Compound; Symmetry; System; observed; Method; Remark; Result
trigonal InAlN2; P3m1, no. 156; -; -; PBE; doubtful: it includes the strain energy of another functional's geometry; E_form -0.5 eV per atom
clausthalite (PbSe); -; -; -; SCAN; -; maximum phonon frequency at Γ (simulation cell) 100.9 cm^-1
trigonal SrMg2FeH8; P-3m1, no. 164; -; -; HSE06; -; theoretical direct gap Eg,dir 3.949 eV
GaTe; -; neutral Ga-on-Te antisite in a sheet, 36-atom cell; -; RPBE; -; highest spin magnetic moment among all atomic sites 0.235 μB
orthorhombic TaVC2; Pmm2, no. 25; -; -; MACE-MPA-0 (machine-learned potential); -; volume per atom 10 A^3/atom
orthorhombic RuWO5; Amm2, no. 38; N atom occupying an O lattice site (next to 2 W), 5% N doping; -; PBE; -; density of electronic states g(E) within roughly 0.4 eV on either side of the Fermi level 0.275 states/eV per atom
orthorhombic ZrGe2; Cmcm, no. 63; (001) face, 9.4 Å thick film; -; PET-MAD-S 1.6 (machine-learned potential); -; surface formation energy 1.3 J/m²
rhombohedral SrCu2Ga; R-3m, no. 166; -; -; PBEsol; -; density of electronic states g(E) within roughly 0.4 eV on either side of the Fermi level 0.450 states/eV per atom
vacancy-ordered double perovskite Rb2SnCl6; -; -; -; PBEsol; -; maximum phonon frequency at Γ (simulation cell) 299.1 cm^-1
tetragonal NiAgCu2Al2; P4mm, no. 99; (110) face, 8.6 Å thick film; -; PBE; -; surface formation energy 1.1 J/m²
Ti5Si3; P63/mcm; -; -; PBEsol; -; density of electronic states g(E) within roughly 0.4 eV on either side of the Fermi level 0.690 states/eV per atom
zinc-blende MgSe; -; neutral native Se interstitial, supercell size: 32 atoms; undoped MgSe (zinc blende, F-43m): band gap 4.05 eV (300 K); HSE06@PBE; -; "theoretical widest DOS gap near the Fermi level EF 2.945 eV; theoretical HOMO-LUMO energy gap ΔEHL 2.945 eV"
Mg3ZnTeSe3; Imma; -; -; r2SCAN; -; average distance from Se to its 6 nearest neighbors 2.789 angstrom
Li2Ag4SnGe; R-3m; neutral Ge-on-Li antisite, 32-atom cell; -; PBEsol; doubtful; density of electronic states g(E) within roughly 0.4 eV on either side of the Fermi level 0.262 states/eV per atom
cubic Al3Co; Pm-3m, no. 221; -; -; MEAM (force field); -; volume per atom 14 A^3/atom
tetragonal MgHg2Te3; I-4m2, no. 119; (100) face, 9.2 Å thick film; -; r2SCAN; -; ionization energy 5.4 eV
trigonal TiSeTe; P3m1, no. 156; atomically thin sheet, 1-layer-thick film; -; PBE+D3(BJ); -; "average nearest-neighbor distance ⟨dNN⟩ 2.612 angstrom; vertical height h between the lowest and highest atoms 3.314 angstrom; cell length a 3.584 angstrom"
ilmenite NiTiO3; -; (0001) face, 9.2 Å thick film; -; PBE; -; ionization energy 5.3 eV
wurtzite AlN; P63mc; -; volume 10.43 Å³/atom (diffraction); PBE; -; volume per atom 11 A^3/atom
TaW3S4Se4; P3m1; Sc substituting for W (site 1 of 3), 1 in 9; -; PBE+D3(BJ); -; density of electronic states g(E) within roughly 0.4 eV on either side of the Fermi level 0.333 states/eV per atom
anti-NiAs-type NbN; -; -; a = 2.968, c = 5.549 Å (δ', anti-NiAs type, 298 K); PBE; -; "cell length a 2.982 angstrom; c-axis length 5.566 angstrom"
monoclinic YLuF6; P2/m, no. 10; neutral F vacancy (next to 3 F, 2 Lu and 1 Y), supercell size: 32 atoms; -; PBEsol; -; "mean outward displacement of first-shell atoms from the defect site -0.050 angstrom; maximum host-atom displacement Δr_max 0.282 angstrom"
orthorhombic CoNiPtSi6; Imm2, no. 44; -; -; r2SCAN; doubtful: it includes the strain energy of another functional's geometry; E_form -0.4 eV per atom
monoclinic H2InCrO4; Pm, no. 6; Hg atom occupying an In lattice site, 1 in every 4 substituted; -; WC; -; "total spin moment per cell 11 μB; highest spin magnetic moment among all atomic sites 2.643 μB"